Computed values

With HSE06, we obtain for BaEuCu$_2$Se$_2$F$_2$ (P4mm, no. 99) a net spin moment of 0.9 μB/atom.
With PBEsol+SOC, we obtain for CoNi$_2$Al (P4/mmm, no. 123) (same cell size and shape as CoNi$_2$Ga) a net spin moment of 0.4 μB/atom.
With PBEsol+U, we obtain for Sr$_2$UCoO$_6$ (Fm-3m, no. 225) a net spin moment of 0.3 μB/atom.
Experimentally, CoPd (phase not stated) at ambient pressure has a saturation moment per atom of 1.16 μB. Calculations on CoPd (R-3m, no. 166) (external pressure of 6 GPa) with PBEsol+SOC yield a net spin moment of 1.1 μB/atom.
When unstrained Co2FeAl (Fm-3m) is measured, the saturation moment per atom is 1.317 μB. Calculations on Co$_2$FeAl (Fm-3m, no. 225) (+2.4% isotropic strain within the (110) plane) with WC yield a net spin moment of 1.2 μB/atom.
With PBEsol, we obtain for Co5Cu (P2/m) (+3% biaxial strain in the (010) plane) a net spin moment of 1.4 μB/atom.
With PBEsol, we obtain for FeRhCu2 (P4/mmm) a net spin moment of 0.9 μB/atom.
With PBEsol, we obtain for Pu4BiP3 (Pm-3m) a net spin moment of 2.5 μB/atom.
With WC, we obtain for CrIr3 (Pm-3m) (-0.75% uniaxial strain along [111]) a net spin moment of 0.3 μB/atom.
Calculations on Mn$_5$Rh (P4/mmm, no. 123) with PBEsol yield a net spin moment of 1.3 μB/atom.
With LDA, we obtain for BaMoSe$_3$ (P6$_3$/mmc, no. 194) a net spin moment of 0.3 μB/atom.
With HSE06, we obtain for Cs$_2$Li$_2$RhO$_4$ (Immm, no. 71) (+1% isotropic strain within the (001) plane) a net spin moment of 0.1 μB/atom.
With GAM, we obtain for NiZrO$_3$ (R-3, no. 148) (same cell size and shape as NiTiO$_3$) a net spin moment of 0.4 μB/atom.
Calculations on U$_3$ReO$_{12}$ (Im-3m, no. 229) ((110) plane strained biaxially by +2.25%, remaining dimensions unchanged) with r2SCAN yield a net spin moment of 0.1 μB/atom.
With revTPSS, we obtain for Ta2MoO6 (P-31m) a net spin moment of 0.3 μB/atom.
Calculations on Cs2Eu2AsSb (P4mm) with PBEsol yield a net spin moment of 2.3 μB/atom.
Calculations on manganese distannide (I4/mcm, no. 140) (+2.4% isotropic strain within the (110) plane) with r2SCAN yield a net spin moment of 1.2 μB/atom.
With optPBE-vdW, we obtain for FeNi$_2$Au (R-3m, no. 166) a net spin moment of 1.0 μB/atom.
Calculations on RuAg$_6$Pd$_2$ (Immm, no. 71) (same cell size and shape as RuPd$_2$Pt$_6$) with r2SCAN (remark: doubtful) yield a net spin moment of 0.2 μB/atom.
Measurements on GdTiO3 (phase not stated) find a saturation moment per atom of 1.2 μB (4.2 K, saturation at 6.0 T, magnetization). With mTASK, we obtain for GdTiO3 (P63/mmc) (remark: doubtful) a net spin moment of 1.2 μB/atom.
Calculations on Ti$_2$NiAl$_3$ (R-3m, no. 166) (same cell size and shape as Hf$_2$NiAl$_3$) with PBEsol+SOC yield a net spin moment of 0.2 μB/atom.
With r2SCAN+SOC, we obtain for Zr$_2$VS$_2$Se$_4$ (P3m1, no. 156) a net spin moment of 0.1 μB/atom.
With PBEsol, we obtain for Zr$_5$Co$_2$SiGe$_3$ (P3m1, no. 156) a net spin moment of 0.1 μB/atom.
With PBEsol, we obtain for Cs2KTbCl6 (Fm-3m) a net spin moment of 0.6 μB/atom.